{"compound": "α-caesium lead bromide", "experiment": "CsPbBr3 (Pnma): hole mass 0.26 m_e (angle-resolved photoelectron spectroscopy)", "method": "LAK", "hole effective mass (harmonic mean over directions) [mₑ]": 0.214}
{"compound": "monoclinic Hg₅CdTe₆", "space_group": "C2, #5", "method": "DFT (PBE)", "hole effective mass (harmonic mean over directions) [mₑ]": 0.871}